AlW in Cmmm by GGA-PBEsol (remark: without LO-TO splitting) => top optical phonon 356 cm⁻¹
SiO2 in P6222, at 6 GPa by BKS (force field) => enthalpy relative to the I4/mmm structure -236.1 meV/atom
Si$_6$C$_5$Ge in P3m1 by r2SCAN+rVV10 => lattice constant a 3.049 Å, lattice constant c 18.27 Å, density 3.401 g/cm³, mean distance to the nearest neighbour 1.924 Å
Ti$_3$Pb$_2$S$_2$ in R$\bar{3}$m by LDA => volume 20 Å³ per atom
Al2SiO5 in C2/c by SCAN (remark: doubtful: it includes the strain energy of another functional's geometry) => energy of formation -3.2 eV per atom [observed: Al2SiO5 (sillimanite, Pnma): formation enthalpy -623.7 kcal/mol (291 K)]
Ir$_4$NiSi$_{10}$ in I4/m by MACE-MPA-0 (machine-learned potential) => lowest optical phonon at the zone centre (negative if imaginary) 83.01 cm⁻¹
C in Fd$\bar{3}$m by optB88-vdW (remark: without LO-TO splitting) => top optical phonon 1287 cm⁻¹ [observed: highest zone-centre phonon 1332 cm⁻¹ (diamond, single crystal, Raman)]
TiTaRuAl in P4mm by SCAN => density of states within about 0.2 eV of the Fermi level 1.068 states/eV per atom, mean Fermi velocity 2.660 10⁵ m/s
ordered Ge$_{0.625}$Si$_{0.375}$ in P3m1, under biaxial strain of +2.4% in the (0001) plane, other dimensions fixed by PET-OMat-S (machine-learned potential) => energy relative to the unstrained cell 13.41 meV/atom, mean in-plane stress, positive in tension 3.743 GPa
ordered Al$_{0.5}$Ga$_{0.5}$N in P3m1 by HSE => computed band gap 4.1 eV
ordered CsGeCl$_{1.5}$Br$_{1.5}$ in Cm, pressurized to 2 GPa by GGA-PBE => volume 31 Å³ per atom
GaIn$_2$As$_2$Sb in P3m1 by r²SCAN (remark: without LO-TO splitting) => top optical phonon 244 cm⁻¹
ordered PtSi$_{0.25}$Ge$_{0.75}$ in Pm, +1% (100) biaxial strain by r²SCAN => density of states within about 0.2 eV of the Fermi level 0.245 states/eV per atom, energy relative to the unstrained cell 2.263 meV/atom, mean in-plane stress, positive in tension 2.157 GPa
wurtzite ZnS in P6$_3$mc, -1.6% (0001) biaxial strain by GGA-PBEsol => computed smallest direct gap 2.154 eV [observed: unstrained ZnS (P63mc): band gap 3.87 eV]
Ru3Ir2Co in P-3m1, +0.75% uniaxial strain along [0001] by GGA-PBEsol => lattice constant a 2.657 Å, lattice constant c 13.00 Å, density 15.60 g/cm³, mean distance to the nearest neighbour 2.613 Å, shortest distance from Co to its first shell of neighbours 2.569 Å, longest distance from Co to its first shell of neighbours 2.657 Å
C40 CrSi$_2$, -1.5% (0001) biaxial strain by LDA => computed smallest direct gap 0.619 eV [observed: unstrained CrSi2 (P6222): smallest direct gap 0.67 eV (optical absorption)]